- V2O5 [Pnma, No. 62]: r²SCAN+rVV10 V/N 12.4 Å^3/atom [lab value: V2O5 (Pmmn): volume 12.80 Å³/atom (292 K, diffraction)]
- SnGe2O6 [C2/c, No. 15]: r2SCAN optical dielectric constant 3.29, ionic contribution to the dielectric constant 4.64, optical refractive index 1.81, optical birefringence 0.008, reflectance in the transparent region below the gap 0.084, electronic polarizability αe 12.4 Å³ per formula unit